First-principles data

Task: estimate the GGA-PBEsol result for KNbO3 (R-3).
Answer: atomic volume 15.0 A^3/atom
As measured, KNbO3 (P4mm) has a volume of 12.98 Å³/atom (diffraction).

Task: estimate the GGA-PBEsol result for ordered ZnYCuAs1.5P0.5 (Cm) (+2% biaxial strain in the (001) plane).
Answer: atomic volume 18.8 A^3/atom

Q: What does PET-MAD-S 1.6 (machine-learned potential) give for ordered Sc0.5Al0.5N (P4/mmm)?
A: The atomic volume is 10.0 A^3/atom.

Q: What does HSE06 hybrid DFT give for GaMnGe (P4/nmm)?
A: The atomic volume is 17.4 A^3/atom.

Q: What does r²SCAN+D3(BJ) give for tetradymite-type Bi2Te2Se (-1.5% uniaxial strain along [1-100])?
A: The atomic volume is 32.8 A^3/atom.

Q: What does PET-OMat-S+D3(BJ) (machine-learned potential) give for HgRb2O2 (I4/mmm) (-2% biaxial strain in the (110) plane)?
A: The atomic volume is 24.1 A^3/atom.
Experimentally, unstrained HgRb2O2 (I4/mmm) has a volume of 24.20 Å³/atom (diffraction).

Task: estimate the HSE06 hybrid DFT result for La2PtPb3 (Imm2).
Answer: atomic volume 30.1 A^3/atom

Q: What does r2SCAN meta-GGA give for hexagonal FeGe (P6/mmm) (+1.5% biaxial strain in the (10-10) plane)?
A: The atomic volume is 15.1 A^3/atom.
Measurements on unstrained FeGe (P213) find a volume of 12.89 Å³/atom (diffraction).